WNbN₂Cl₂ [Cm]
functional: PBE+D3(BJ)
volume: 15.1 Å³/atom

BaCaF2Cl2 [R-3m], at 1 GPa
functional: PET-OMAD-S (machine-learned potential)
volume: 22.5 Å³/atom

InS, sheet, -0.5% biaxial strain in its plane
functional: HSE06@PBE
calculated VBM–CBM gap: 2.72 eV

Co₆MoNb [P-6m2], -3.6% strain applied along the [11-20] axis
functional: PBE
volume: 11.5 Å³/atom

Zn₂SSe [P3m1], ordered P3m1 structure with 38% unlike-atom pairs
functional: PBE+D4
remark: doubtful: it includes the strain energy of another functional's geometry
relative energy vs. P63mc ordering: 0.136 meV/atom

α-Ti [P63/mmc]
functional: revTPSS
volume: 16.8 Å³/atom
observed: volume 17.66 Å³/atom (diffraction)

BSb [F-43m]
functional: LDA (VWN)
hole effective mass (harmonic mean over directions): 0.206 m_e

Heusler VMn2Al [Fm-3m]
functional: PBE
remark: doubtful
volume: 12.3 Å³/atom